First-principles data

Sc3Zr2Ag3 (Immm, No. 71) / r²SCAN / volume: 20.9 Å³ per atom
ZnNpO4 (Cmmm) / r2SCAN+U / volume: 12.3 Å³ per atom
HfIrIn (P-62m) / r²SCAN / volume: 18.5 Å³ per atom
BaNiIrZn (R3m) / r²SCAN / volume: 21.8 Å³ per atom
Li2SrGeTe4 (I-42m) / r2SCAN+rVV10 / volume: 30.1 Å³ per atom
V2MoCo (P4/mmm, No. 123) / r²SCAN / volume: 13.2 Å³ per atom
Rb2Cd2PoO6 (C2/m) / r²SCAN / volume: 17.4 Å³ per atom
ScRuZn (I4mm, No. 107) / r²SCAN / volume: 15.8 Å³ per atom
LaMg2Rh2 (P4/mbm) / r²SCAN / volume: 18.7 Å³ per atom
TiNbNi (Ima2, No. 46) / r²SCAN / volume: 15.1 Å³ per atom
K3ErBi2Te6 (C2/m, No. 12) / r2SCAN+rVV10 / volume: 35.7 Å³ per atom
Na2In2TeS6 (C2/m, No. 12) / r²SCAN / volume: 23.3 Å³ per atom
Ba4NpZr3O12 (Im-3m) / r2SCAN+U / volume: 15.5 Å³ per atom
SnNbS2 (P-6m2) / r²SCAN / volume: 20.3 Å³ per atom; vs experimental value: SnNbS2 (P63/mmc): volume = 20.78 Å³/atom (diffraction)
La3PtSi2 (Pnma) / r²SCAN / volume: 26.9 Å³ per atom
Ca2EuV2O8 (R-3m, No. 166) / r²SCAN / volume: 13.0 Å³ per atom
KBiZn2Cl8 (R-3, No. 148) / r2SCAN+rVV10 / volume: 26.3 Å³ per atom
K3PaSe4 (Cmmm, No. 65) / r2SCAN+rVV10 / volume: 31.5 Å³ per atom
Na3PaZr2Se6 (P-1) / r²SCAN / volume: 23.8 Å³ per atom
Ca3Au2Pb3 (P-62m, No. 189) / r²SCAN / volume: 26.6 Å³ per atom
Cs2GdScSe4 (P-3m1, No. 164) / r2SCAN+rVV10 / volume: 30.6 Å³ per atom
CaBi2UO8 (Cmmm, No. 65) / r²SCAN / volume: 15.2 Å³ per atom
Ca2Ni4PdAs3 (P-4m2, No. 115) / r²SCAN / volume: 16.1 Å³ per atom
Cs2La4Cu4S9 (C2/m, No. 12) / r2SCAN+rVV10 / volume: 24.9 Å³ per atom
IrPdSb (P21/m) / r²SCAN / volume: 17.7 Å³ per atom
SrTeSe3 (Pnma) / r2SCAN+rVV10 / volume: 26.9 Å³ per atom
YMnSi2 (P21/m) / r²SCAN / volume: 17.4 Å³ per atom
Sc2Cr4Fe3C3 (C2/c, No. 15) / r²SCAN / volume: 11.7 Å³ per atom
CsSb4O6Cl (P6/mmm) / r2SCAN+rVV10 / volume: 22.6 Å³ per atom
TlPa2S5 (I4/mcm, No. 140) / r2SCAN+rVV10 / volume: 24.0 Å³ per atom
Bi3Se4Br (C2/m, No. 12) / r2SCAN+rVV10 / volume: 28.8 Å³ per atom
C6H4Br2 (P21/c, No. 14) / r2SCAN+rVV10 / volume: 13.2 Å³ per atom; vs experimental value: volume = 13.79 Å³/atom (150 K, diffraction)